{"compound": "rutile magnesium fluoride", "space_group": "P42/mnm, tetragonal", "system": "substitutional O on the F site, sublattice concentration 1/16", "method": "GGA-PBEsol", "remark": "doubtful", "highest spin moment of any atom [Bohr magnetons]": 0.778}
{"compound": "TiSnSe4", "space_group": "P2/m, monoclinic", "system": "2D form, 2 monolayers", "method": "LDA", "DOS near E_F (about ±0.2 eV) [states/eV per atom]": 0.237}
{"compound": "ZnCuSi2O6", "space_group": "Cm, monoclinic", "method": "HSE", "net spin moment [μB/atom]": 0.1}
{"compound": "boron phosphide (BP)", "space_group": "P63/mmc, hexagonal", "system": "2D form, 3 monolayers", "method": "vdW-DF-cx", "electron affinity (EA) [eV]": 5.2}
{"compound": "SnGe3Se2Te2", "space_group": "Cm", "method": "r²SCAN", "remark": "doubtful", "electron effective mass m* [mₑ]": 0.33}
{"compound": "In3Al3P3SbAs2", "space_group": "Pm, monoclinic", "method": "PET-OMat-S (machine-learned potential)", "volume [Å^3/atom]": 26}
{"compound": "Sr2PdO3", "space_group": "Immm, orthorhombic", "method": "CHGNet 0.3.0 (machine-learned potential)", "volume [Å^3/atom]": 16, "measured": "volume 15.05 Å³/atom (diffraction)"}
{"compound": "Zr3Hf3N8", "space_group": "Imm2, orthorhombic", "system": "neutral Hf self-interstitial, 28 atoms per supercell, pure elements as reference", "method": "BLYP", "remark": "doubtful: it includes the strain energy of another functional's geometry", "E_f [eV]": 1.9}
{"compound": "Ti4Si3Ge", "space_group": "Fmmm", "system": "neutral Ge-on-Ti antisite (site 2 of 2), 32-atom cell, from the pure elements", "method": "MACE-MPA-0 (machine-learned potential)", "E_f [eV]": 1.6}
{"compound": "MgCdZnTe3 (10-10)", "space_group": "P63mc, hexagonal", "system": "thickness t = 7.7 Å", "method": "GGA-PBEsol", "surface energy [J/m^2]": 0.3}
{"compound": "PtCuAl4", "space_group": "I422, tetragonal", "system": "substitutional Sn on the Al site, sublattice concentration 1/16", "method": "LDA", "energy of substitution [eV]": 0.5}
{"compound": "β-Cu2HgI4", "space_group": "I-42m", "system": "(101) surface, 16.7 Å film", "method": "LDA", "ionization potential (IP) [eV]": 5.5}
{"compound": "ZrNbN2", "space_group": "P-6m2", "system": "neutral N interstitial, 36-atom cell", "method": "GGA-PBEsol", "DOS near E_F (about ±0.4 eV) [states/eV per atom]": 0.347}
{"compound": "Ni2GeSi (001)", "space_group": "P21, monoclinic", "system": "thickness t = 13.8 Å", "method": "GGA-PBEsol", "surface energy [J/m^2]": 1.0}
{"compound": "Zr2SiGeO8", "space_group": "Pmmm, orthorhombic", "method": "GGA-PBEsol", "volume [Å^3/atom]": 11}
{"compound": "Ge4SSe3", "space_group": "Pm, monoclinic", "method": "HSE", "calculated largest energy gap near the Fermi level [eV]": 1.339, "calculated energy gap between occupied and unoccupied states [eV]": 1.339, "measured": "GeS0.25Se0.75 (alloy, Pnma): band gap 1.27 eV (nanostructure, diffuse reflectance)"}